| compound | space group | system | theory | calculated band gap [eV] | experimental value |
|---|---|---|---|---|---|
| monoclinic SrCa₅Pt₃Li₃ | No. 8 | under 1 GPa | r2SCAN | 0.00 | - |
| trigonal InSbSSe₂ | No. 156 | - | M05-2X | 2.81 | - |
| tetragonal Nb₄Fe₂NiPtSn₄ | No. 82 | - | LDA | 0.49 | - |
| tetragonal V₄W₃ | No. 139 | +1.2% shear deformation between [110] and [001] | r2SCAN | 0.00 | - |
| cubic YTiF₆ | No. 225 | - | r2SCAN-L | 0.00 | - |
| tetragonal ordered HgS₀.₂₅Se₀.₂₅Te₀.₅ | No. 82 | +2.4% (100) biaxial strain | PBEsol+D3 | 0.00 | - |
| trigonal Ca₂PdAu₃In₂ | No. 156 | under 4 GPa | rMGGAC | 0.00 | - |
| rhombohedral ordered Ge₀.₈₇₅Si₀.₁₂₅C | No. 160 | - | LDA | 0.00 | - |
| trigonal ordered GaP₀.₅As₀.₅ | No. 164 | - | HSE06 | 0.00 | GaP0.5As0.5 (alloy, F-43m): band gap 2.0 eV (300 K) |
| SnSi4 | Imm2 | on the lattice of GeSi4 | HSE06 | 0.65 | - |
| C12H16NiO2S8 | P-1 | at 4 GPa | GW (G0W0@PBEsol) | 1.35 | - |
| RuCu3Ga5 | I-4m2 | at 20 GPa | r2SCAN | 0.00 | - |